Ni6Zr7 (R-3m, no. 166)
functional: SevenNet-l3i5 (machine-learned potential)
volume: 17.0 Å³ per atom

TlCu2Se2 (I4/mmm, no. 139)
functional: DFT-LDA
remark: doubtful: it includes the strain energy of another functional's geometry
formation energy: -0.19 eV per atom
lab value: formation enthalpy = -118.6 kJ/mol (298 K, EMF of cells with a Cu+ solid electrolyte)

PtSeTe (P3m1, no. 156)
functional: optB88-vdW
density of states within about 0.2 eV of the Fermi level: 0.321 states/eV per atom
mean Fermi velocity: 4.702 10⁵ m/s

C6H6N2O2Te (P-1, no. 2), external pressure of 1.5 GPa
functional: r2SCAN+D4+SOC
remark: doubtful
hole mass (harmonic mean over directions): 1.913 m_e

MnFeAu4Ga2 (P4/mmm), on the lattice of MnFePt4Ga2
functional: PBEsol+DMFT
largest lasting moment of a d shell in the paramagnet: 3.480 μB
largest instantaneous moment of a d shell: 3.624 μB

Ga3AgSr (I4mm, no. 107)
functional: PET-OMat-S (machine-learned potential)
formation energy: -0.37 eV per atom

As4SO7 (P-1)
functional: r2SCAN+D3(BJ)
hole mass (harmonic mean over directions): 1.663 m_e

Sn3In2S3Te3 (R3m, no. 160)
functional: DFT-LDA
remark: doubtful: it includes the strain energy of another functional's geometry
formation energy: -0.35 eV per atom

Pb2ScLiO6 (R3, no. 146)
functional: r2SCAN meta-GGA
volume: 12.6 Å³ per atom

Pb4Ge3Sn (Cmm2), +1% biaxial strain in the (100) plane
functional: optPBE-vdW
density of states within about 0.2 eV of the Fermi level: 0.294 states/eV per atom

Sn3SeTe2 (I4/mmm), at 1 GPa
functional: SevenNet-0 (machine-learned potential)
volume: 30.5 Å³ per atom

InAlAu10Mn2 (I4/mmm, no. 139), magnetic moments reversed on every other (101) plane
functional: DFT (PBEsol)
density of states within about 0.4 eV of the Fermi level: 0.472 states/eV per atom
largest spin moment on one atom: 3.978 μB
energy relative to the ferromagnetic start: 48.95 meV per Mn atom

NiPtIr2 (P4/mmm, no. 123)
functional: MS-PBEl
remark: doubtful: it includes the strain energy of another functional's geometry
energy relative to the I-4m2 structure: 64.02 meV/atom

In2AuNi2 (P3m1, no. 156), external pressure of 4 GPa
functional: r2SCAN meta-GGA
density of states within about 0.2 eV of the Fermi level: 0.486 states/eV per atom

TaHfSTe3 (P3m1, no. 156)
functional: rVV10
volume: 27.4 Å³ per atom

tetragonal copper cadmium germanium selenide, (001)-plane biaxial strain: -1%
functional: r2SCAN meta-GGA
lattice constant a: 5.719 Å
lattice constant c: 11.23 Å
density: 5.677 g/cm³
mean distance to the nearest neighbour: 2.435 Å
shortest distance from Ge to its first shell of neighbours: 2.404 Å
longest distance from Ge to its first shell of neighbours: 2.404 Å
lab value: unstrained Cu2CdGeSe4 (α, stannite type, I-42m): a = 5.748, c = 11.053 Å, density = 5.45 g/cm³

dicalcium aluminate (Ima2, no. 46), external pressure of 4 GPa
functional: r2SCAN meta-GGA
remark: doubtful
hole mass (harmonic mean over directions): 1.290 m_e

Pb4Cd2O4BrCl3 (P1), -0.75% biaxial strain in the (010) plane
functional: DSH
calculated band gap: 4.06 eV

calcium nickel nitride (P4/mmm, no. 123)
functional: DFT (PBEsol)
bulk modulus: 111 GPa

Cu4Co4TaTi3 (Pmm2, no. 25)
functional: EAM (force field)
shear modulus (Hill average): 44.01 GPa
Young's modulus (Hill average): 119.1 GPa
Poisson's ratio (Hill average): 0.353
longitudinal speed of sound in a polycrystal: 4.768 km/s
transverse speed of sound in a polycrystal: 2.272 km/s
elastic Debye temperature: 321.8 K

CF5NS2 (P-1, no. 2)
functional: sX-LDA
calculated band gap: 4.40 eV

Fe3Sn (P63/mmc)
functional: PBEsol+SOC
density of states within about 0.2 eV of the Fermi level: 0.657 states/eV per atom
largest spin moment on one atom: 2.209 μB
largest orbital moment on one atom, in size: 0.058 μB
lab value: ordered moment = 2.27 μB (single crystal, for Fe, 2 K, SQUID saturation magnetisation per Fe)

NbCrSr2O6 (C2/m, no. 12), magnetic moments reversed on every other (110) plane
functional: HSE06 hybrid DFT
largest spin moment on one atom: 2.773 μB

Sr6LiMgIn4 (C2/m), -1.5% uniaxial strain along [100]
functional: r2SCAN meta-GGA
calculated band gap: 0.00 eV